Simulation summary

Crystal & Space group & Case & Theory & Remark & Result & experimental value \\
\hline
BeMgSi2As4 & I-42m & - & PBEsol & - & formation energy per atom -0.18 eV per atom & - \\
tin disulfide (SnS2) & #166 & -1.6% biaxial strain in the (0001) plane & PBEsol & - & calculated direct band gap 1.632 eV & unstrained SnS2 (P-3m1): smallest direct gap 2.88 eV (optical measurement) \\
InAl3N3As & #156 & - & HSE06 & doubtful: it includes the strain energy of another functional's geometry & formation energy per atom -0.61 eV per atom & - \\
zinc metastannate (ZnSnO3) & #155 & - & r2SCAN & - & unit-cell edge length a 5.264 Å; unit-cell edge length c 14.22 Å; crystal density 6.779 g/cm3; nearest-neighbor distance averaged over all atoms 2.026 Å & - \\
VRu2Si & #123 & - & PBEsol & - & elastic stiffness c13 213.0 GPa; elastic stiffness c33 404.5 GPa; elastic stiffness c44 137.8 GPa; directionally averaged bare plasma frequency 5.044 eV; basal-plane Drude plasma energy ħω_p 5.863 eV; intraband plasma energy for polarisation parallel to the c axis 2.756 eV & - \\
CsKF2 & #166 & - & PBEsol & - & formation energy per atom -2.68 eV per atom & - \\
LaPtSi & #109 & -1.5% biaxial strain in the (001) plane & LDA & doubtful & E_strain 4.863 meV per atom & - \\
CrTaAs2 & #164 & - & optPBE-vdW & - & total magnetic moment per atom 0.00 μB/atom & - \\
Pt5Pb3 & Cmmm & - & HSE06 & - & cell volume per atom 18.7 Å3/atom & - \\
Nb3Ru4Cu & I4/mmm & - & HSE06 & - & lowest zone-center optical phonon frequency (negative if imaginary) 107.4 cm-1 & - \\
Cu2Al2Te3Se & C2 & - & LDA & - & hole eff. mass (directional harmonic avg.) 0.249 m_e & - \\
NaLiAl2Te4 & #82 & - & mBEEF & - & formation energy per atom -0.85 eV per atom & - \\
Ta2AlCo5 & #21 & +1.2% uniaxial strain along [100] & PBEsol & - & cell volume per atom 12.3 Å3/atom & - \\
SnInAsSe & #156 & - & r2SCAN+D3(BJ) & - & cell volume per atom 29.2 Å3/atom & - \\
InGa4P2As3 & R3m & - & PBEsol & - & lowest zone-center optical phonon frequency (negative if imaginary) 41.05 cm-1; orientation-averaged phonon thermal conductivity at 300 K 23.43 W m-1 K-1; κ_L perpendicular to c at 300 K 26.45 W m-1 K-1; κ_l,avg (300 K, no isotope scattering) 23.78 W m-1 K-1 & - \\
ZrRuS & F-43m & - & r2SCAN & - & lowest zone-center optical phonon frequency (negative if imaginary) 209.8 cm-1 & - \\